DFT results

ordered Hf0.5Ti0.5O2 in P-4m2 by RPBE → theoretical smallest direct gap 2.445 eV
ordered ScAl0.5Ga0.5O3 in Cm by PBE (remark: doubtful) → hole mass (harmonic mean over directions) 2.171 m_e
Ti3TaSi8 in Cm by r2SCAN → volume 14.3 Å³ per atom
titanium tungsten niobium silicide (TiW2NbSi4) in Pmm2 by r2SCAN → theoretical band gap 0.00 eV
magnesium copper oxide (Mg3Cu4O7) in R3m by PBE → density 4.381 g/cm³, mean distance to the nearest neighbour 1.967 Å, lattice constant a 3.236 Å, lattice constant c 55.04 Å, mean distance from the Cu site to its 4 nearest neighbours 1.972 Å
sodium silver mercury telluride (NaAgHgTe2) in P-4m2 by AM05 (remark: doubtful) → shear modulus (Hill average) 10.38 GPa, Young's modulus (Hill average) 28.58 GPa, elastic constant C11 54.63 GPa, elastic constant C12 28.76 GPa, elastic constant C13 32.12 GPa, elastic constant C33 51.65 GPa
β-strontium disilicide, -2.4% uniaxial strain along [001] by r2SCAN → density of states within about 0.2 eV of the Fermi level 0.286 states/eV per atom, energy relative to the unstrained cell 6.418 meV/atom, uniaxial stress, positive in tension -3.738 GPa
ordered Ca0.5Sr0.5TaO3 in P4/mmm by PBEsol → lowest optical phonon at the zone centre (negative if imaginary) -81.58 cm⁻¹
ordered Hf0.5Zr0.5O2 in Pc, -1.6% biaxial strain in the (001) plane by PBEsol → theoretical smallest direct gap 4.180 eV
Sr4V6O13 in I-43m by PBE+U → energy of formation -2.65 eV per atom
disilicon dinitride oxide (Si2N2O) in Cmc21 by MACE-MPA-0+D3(BJ) (machine-learned potential) → volume 11.9 Å³ per atom [observed: volume 11.81 Å³/atom (diffraction)]
tantalum niobium nitride (TaNb2N3) in I4/mmm by PBE → density of states within about 0.2 eV of the Fermi level 0.449 states/eV per atom
intermetallic TiTaNbMo3 in Cmm2 by LDA → volume 15.7 Å³ per atom
intermetallic TiNbCo4Al2 in R-3m by PBE → volume 12.8 Å³ per atom
Ga3NP2 in P3m1 by PBEsol → lattice constant a 3.639 Å, lattice constant c 8.942 Å, density 4.617 g/cm³, mean distance to the nearest neighbour 2.153 Å
intermetallic MnFe3 in C2/m, +4.5% uniaxial strain along [001] by PBE → longest distance from Fe to its first shell of neighbours 2.583 Å, mean transverse strain -0.518 %
titanium tin sulfide (TiSnS4) in P-3m1 by rev-vdW-DF2 → density 3.881 g/cm³, mean distance to the nearest neighbour 2.508 Å, lattice constant a 3.551 Å, lattice constant c 11.55 Å, mean distance from the Ti site to its 6 nearest neighbours 2.459 Å
NiMoAl10 in P312, -1.5% biaxial strain in the (0001) plane, other dimensions held by PBE → mean distance to the nearest neighbour 2.731 Å, shortest distance from Ni to its first shell of neighbours 2.716 Å, longest distance from Ni to its first shell of neighbours 2.773 Å
potassium hexachlorotantalate(IV) (K2TaCl6) in Fm-3m by r2SCAN → lattice constant a 9.870 Å, density 3.260 g/cm³, mean distance to the nearest neighbour 2.644 Å, shortest distance from K to its first shell of neighbours 3.490 Å, longest distance from K to its first shell of neighbours 3.490 Å [observed: a = 9.979 Å (cubic K2PtCl6-type, 300 K, powder XRD); K2TaCl6 (phase not stated): density 3.017 g/cm³]
Pb2GeSiO8 in C2/m by SevenNet-l3i5 (machine-learned potential) → bulk modulus 147 GPa
WTiSiGe in Pmm2 by revTPSS → density of states within about 0.2 eV of the Fermi level 0.417 states/eV per atom
lanthanum copper hafnium sulfide (La2CuHfS6) in Fm-3m by SevenNet-0 (machine-learned potential) → volume 21.9 Å³ per atom
ordered Cs0.6Rb0.4Br0.4I0.6 in I4/mmm by PET-OMAD-S (machine-learned potential) → lowest optical phonon at the zone centre (negative if imaginary) 12.25 cm⁻¹
RbGdSiS4 in P21 by PBE+U → lattice constant a 6.492 Å, lattice constant b 6.722 Å, lattice constant c 9.080 Å, β of the conventional cell 107.7 °